First-principles data

ilmenite NiTiO3 (R-3), (0001) surface, 9.2 Å film; DFT (PBE); largest atomic spin magnetic moment: 1.527 μB
ilmenite cobalt titanium trioxide (0001), 9.3 Å film; DFT (r2SCAN); largest atomic spin magnetic moment: 2.529 μB
MgTa2O6 (P42/mnm), Mo substituting for Ta, 1 in 8; DFT (PBE) (remark: doubtful); largest atomic spin magnetic moment: 0.823 μB
LuScSi2O7 (C2), neutral interstitial H atom (H_i), 33-atom cell; DFT (PBEsol); largest atomic spin magnetic moment: 0.188 μB
ZnVF5 (C2/c); hybrid DFT (HSE06); largest atomic spin magnetic moment: 1.519 μB
rutile chromium(IV) oxide (P42/mnm); hybrid DFT (HSE06); largest atomic spin magnetic moment: 2.331 μB
CuInF4 (Cmmm); BLYP; largest atomic spin magnetic moment: 0.153 μB
ordered Sn0.25Si0.75C (P-43m), Ga incorporated on the Sn sublattice (Ga_Sn), 1 in 8; PBE+D3(BJ); largest atomic spin magnetic moment: 0.080 μB
orthorhombic cobalt ditelluride (010), 15.7 Å film; DFT (PBEsol) (remark: doubtful); largest atomic spin magnetic moment: 0.000 μB
Ta3Nb2CrN6 (P3); DFT (PBEsol) (remark: doubtful); largest atomic spin magnetic moment: 1.235 μB
LiCrSSe (R3m); DFT (r2SCAN); largest atomic spin magnetic moment: 3.060 μB
InSb (indium monoantimonide) (P3m1), neutral Sb monovacancy (V_Sb), 36-atom cell; B3LYP; largest atomic spin magnetic moment: 0.041 μB
NiBr2 (nickelous bromide) (R-3m), isolated sheet, 2 layers; PBE+D3(BJ); largest atomic spin magnetic moment: 1.369 μB
CoSnO3 (cobalt metastannate) (R32); rSCAN; largest atomic spin magnetic moment: 2.676 μB
Li2VO2 (C2/m); DFT (PBE); largest atomic spin magnetic moment: 2.813 μB
ordered W0.75Mo0.25O3 (P4), neutral W monovacancy (V_W) (site 2 of 3), 32-atom cell; DFT (PBEsol); largest atomic spin magnetic moment: 0.335 μB
Mn2V2O7 (manganese(II) pyrovanadate) (C2/m); DFT (LDA); largest atomic spin magnetic moment: 4.382 μB; vs observed: Mn2V2O7 (alpha, triclinic, P-1): ordered moment 5.19 μB (single crystal, for Mn, 4 K, single-crystal neutron diffraction refinement)
CrBr3 (R-3), sheet, 2 layers; DFT (LDA); largest atomic spin magnetic moment: 3.173 μB
MgCoO2 (100) (Pmn21), 4.9 Å film; DFT (r2SCAN) (remark: not the ground state); largest atomic spin magnetic moment: 2.440 μB
GdLuO3 (Pnma); hybrid DFT (HSE06); largest atomic spin magnetic moment: 6.865 μB
LiMnVO4 (Cmcm); PBE+U (remark: not the ground state); largest atomic spin magnetic moment: 4.609 μB
MgTiTa2O8 (P2), Ru incorporated on the Ta sublattice (Ru_Ta) (6-fold site), 1 in 4; DFT (PBEsol) (remark: doubtful); largest atomic spin magnetic moment: 1.362 μB
ordered Ge0.5Si0.5O2 (C2221), neutral Si monovacancy (V_Si), 24-atom cell; DFT (PBE) (remark: doubtful); largest atomic spin magnetic moment: 0.584 μB
CdNiCl4 (C2/m), isolated sheet, 2 layers; rVV10; largest atomic spin magnetic moment: 1.475 μB
ordered W0.5Mo0.5VO5 (P-4), isolated sheet, 1 layer; DFT (PBE); largest atomic spin magnetic moment: 0.902 μB
NaLiMgMn3O8 (R3m); HSE03; largest atomic spin magnetic moment: 2.701 μB
ordered PbMo0.5W0.5O4 (I-4), neutral interstitial H atom (H_i), 24-atom cell; DFT (PBEsol) (remark: doubtful); largest atomic spin magnetic moment: 0.370 μB
SrI2 (Pnma), S substituting for I (3-fold site), 1 in 16; DFT (PBE) (remark: doubtful); largest atomic spin magnetic moment: 0.401 μB
ZnFe2HfO6 (R3); DFT (PBE); largest atomic spin magnetic moment: 3.516 μB
ZrO2 (Pnma), neutral Zr vacancy, 24-atom cell; DFT (PBEsol) (remark: doubtful); largest atomic spin magnetic moment: 0.720 μB
GeSb2Se4, As incorporated on the Se sublattice (As_Se) (next to 3 Sb) in a sheet, under +2.4% of biaxial strain in its plane, 6.25% As; rev-vdW-DF2; largest atomic spin magnetic moment: 0.098 μB
H2MnO2 (C2/m); LAK; largest atomic spin magnetic moment: 4.556 μB; vs observed: H2MnO2 (trigonal, P-3m1): ordered moment 4.9 μB (for Mn, 4.2 K)